First-principles data

derived from DFT (r2SCAN) predicts that corundum-type In2O3 in R-3c has a starting DFT (r2SCAN) gap for G0W0 of 1.85 eV.

r2SCAN+DMFT at 600 K with a fixed double counting, paramagnetic gives Ga$_{6}$FeGe$_{2}$ in P-62m a DMFT bandgap E$_{g}$ in the PM phase of 0.0 eV, a DFT+DMFT mass enhancement factor of 1.30, a γ$_{DMFT}$ per f.u. of 11.9 mJ/(mol K²), a max. local √⟨m_z²⟩ (DMFT) of 1.78 μ_B and a largest persistent on-site moment along one axis in the paramagnetic DMFT solution of 0.47 μ_B.

r2SCAN+U predicts that SnMnF$_{6}$ in R-3 has a largest local moment of 4.28 μ_B, a spontaneous magnetization of 0.00 T and an energy of the lowest non-ferromagnetic order relative to the ferromagnetic state of -3 meV per magnetic atom.

diffusion Monte Carlo on cohesion (with LDA's fixed nodes) predicts that Al$_{2}$Sr$_{3}$O$_{6}$ in R-3 has an E$_{coh}$ (DMC) of 5.813 eV/atom.

r2SCAN+rVV10 predicts that zinc-blende GaP in F-43m has a mass density of 4.16 g/cm3, a decomposition energy (negative if stable) of -438 meV atom⁻¹ and a cohesive energy of 3.80 eV/atom. In experiments on it, the density is 4.13 g/cm³ (zincblende, 300 K) and the cohesive energy is 174 kcal/mol (zincblende).

r2SCAN gives MgMo3S4 in P1 a mass density of 5.06 g/cm3, a decomposition energy (negative if stable) of -16 meV atom⁻¹ and a cohesive energy of 4.79 eV/atom.

r2SCAN predicts that VCrS$_{3}$ in P-1 has a volume of 17.3 Å³ per atom.

the RPA on the bulk modulus (on r2SCAN's orbitals) gives Ca3InN in Pm-3m a bulk modulus in the random-phase approximation of 53 GPa.

r2SCAN gives FeNbGe in P-62m a volume of 14.7 Å³ per atom.

r2SCAN predicts that a (10-12) slab of MgZn2-type Tc$_{2}$Sc has a work function Φ of 3.74 eV.

r2SCAN predicts that CdBa$_{2}$S$_{3}$ in Pnma (gap: G0W0, wavelength: 589, thickness: 500) has a calculated Kane energy parameter of the lowest vertical band-to-band transition of 0.00 eV.

r2SCAN predicts that Co3GeSe5 in P2/m has a shear modulus of 72 GPa and a modulus of elasticity in tension of 179 GPa.

r2SCAN predicts that MgY$_{2}$Se$_{4}$ in Fd-3m has a formation energy per atom of -1.99 eV/atom.

HSE06 gives 1T-HfS2 in P-3m1 a calculated E$_{gap}$ of 1.76 eV. In the lab, it shows a band gap of 1.96 eV.

HSE06 predicts that double perovskite MoMgBa$_{2}$O$_{6}$ has a calculated min. direct gap of 3.50 eV. As measured, it has a band gap of 2.7 eV (powder, diffuse reflectance).

r2SCAN+rVV10 predicts that a (111) slab of SnCu$_{2}$Th$_{2}$ in Cmmm has a work function Φ of 3.64 eV.

r2SCAN+U gives rutile NiF$_{2}$ in P4$_{2}$/mnm a formation energy per atom of -2.31 eV/atom. Experimentally, it has a formation enthalpy of -651 kJ/mol, or -2.25 eV/atom (298 K, thermochemical tables).

r2SCAN predicts that Ag$_{4}$Mg$_{9}$La$_{11}$ in Cmmm (remark: the magnetic order is undecided) has a net magnetization of 0.02 μ_B/atom.

r2SCAN predicts that a (01-1) slab of Cr$_{6}$O$_{11}$ in P-1 has a work function Φ of 5.56 eV.

HSE06+D3 predicts that CdCuAgSiS$_{4}$ in I-4 has a calculated min. direct gap of 2.28 eV, a bandgap calculated with spin–orbit coupling (SOC) of 2.27 eV, a mass density of 4.58 g/cm3 and a decomposition energy (negative if stable) of 11 meV atom⁻¹.

r2SCAN predicts that ScCoTe in F-43m has a net magnetization of 0.00 μ_B/atom.

optB86b-vdW predicts that HgBa$_{2}$ in I4/mmm has a net magnetization of 0.00 μ_B/atom.

derived from diffusion Monte Carlo on cohesion (with LDA's fixed nodes) and from the RPA on formation and cohesion (on r2SCAN's orbitals) predicts that AlBa$_{4}$SbO$_{8}$ in Cmmm has an amount by which the random phase approximation underestimates the cohesive energy of 0.18 eV/atom.

a learned potential, in random cells that it relaxed and DFT didn't gives Zr$_{2}$Hf$_{2}$O in P4/mmm (pair: Hf Zr) a MLIP ordering energy (MLIP-relaxed cells, no DFT relaxation) of 8 meV atom⁻¹.

the relaxation of a second structure type (r2SCAN+rVV10) gives BeMgTe$_{2}$ in I-42d a DFT E$_{g}$(α-NaFeO$_{2}$ type) − E$_{g}$(original phase) of -2.47 eV and a volume difference of the α-NaFeO$_{2}$-type polymorph relative to the original structure of -17.7 %.

r2SCAN predicts that PbCa$_{2}$SiN$_{4}$ in I-42m has a mass density of 5.12 g/cm3, a decomposition energy (negative if stable) of 381 meV atom⁻¹ and a cohesive energy of 4.44 eV/atom.

r2SCAN predicts that NbBeH in Cmcm (no spin) has a mass density of 6.13 g/cm3, a cohesive energy of 4.55 eV/atom and a total density of states (TDOS) at E$_{F}$ of 0.126 per eV per atom.

AMSET (on r2SCAN's bands) gives Sb$_{4}$Se$_{3}$S$_{3}$ in Pmc2$_{1}$ (remark: without piezoelectric scattering) an electron mobility μ$_{n}$ in the solar cell of 39.2 cm² V⁻¹ s⁻¹ and a μ$_{p}$ in the cell of 8.0 cm² V⁻¹ s⁻¹.

r2SCAN predicts that Rh$_{2}$MgSi in Fm-3m has a mass density of 8.14 g/cm3, a decomposition energy (negative if stable) of -6 meV atom⁻¹, a cohesive energy of 5.11 eV/atom and a total density of states (TDOS) at E$_{F}$ of 0.24 per eV per atom.

r2SCAN predicts that a (210) slab of barite-type CaSO$_{4}$ has a surface energy of 0.56 J/m².

r2SCAN gives MgNaAs in F-43m a bulk modulus of 44 GPa.

r2SCAN predicts that AgRh$_{3}$Mg$_{4}$ in R-3m has a shear modulus of 56 GPa and a modulus of elasticity in tension of 145 GPa.